Task: estimate the r2SCAN meta-GGA result for CdHgSSe (P3m1) (remark: doubtful: it includes the strain energy of another functional's geometry).
Answer: E_f -0.47 eV per atom

Task: estimate the DFT (PBEsol) result for tetragonal Zn2MnLa (P4/mmm) (spins ferromagnetic).
Answer: E_f 0.00 eV per atom

In experiments on PtGe (Pnma), the formation enthalpy is -91 kJ/mol (by direct synthesis calorimetry).
Q: What does MACE-MPA-0 (machine-learned potential) give for cubic PtGe (F-43m)?
A: The E_f is -0.22 eV per atom.

Q: What does DFT (PBEsol) give for InGaP2 (P3m1)?
A: The E_f is -0.25 eV per atom.

Q: What does PET-OMat-S (machine-learned potential) give for rhombohedral Ga2Al3PAs4 (R3m)?
A: The E_f is -0.44 eV per atom.

Task: estimate the MACE-MPA-0 (machine-learned potential) result for monoclinic Ge13Si3 (Cm).
Answer: E_f 0.01 eV per atom

Task: estimate the r2SCAN meta-GGA result for tetragonal GaYSrO4 (I4mm) (remark: doubtful: it includes the strain energy of another functional's geometry).
Answer: E_f -2.95 eV per atom

Q: What does PET-OMat-S (machine-learned potential) give for tetragonal Ta2MgBaN4 (I-4m2)?
A: The E_f is -0.38 eV per atom.

Q: What does DFT-LDA give for trigonal GeBiSb3Te7 (P3m1) (remark: doubtful: it includes the strain energy of another functional's geometry)?
A: The E_f is -0.11 eV per atom.

Q: What does r2SCAN meta-GGA give for orthorhombic SnGe9 (Imm2) (remark: doubtful: it includes the strain energy of another functional's geometry)?
A: The E_f is 0.02 eV per atom.

Task: estimate the PBE+U result for rhombohedral V3AlPb4O13 (R3m).
Answer: E_f -2.15 eV per atom

Q: What does DFT (PBE) give for tetragonal Al2Ga (I4/mmm)?
A: The E_f is 0.02 eV per atom.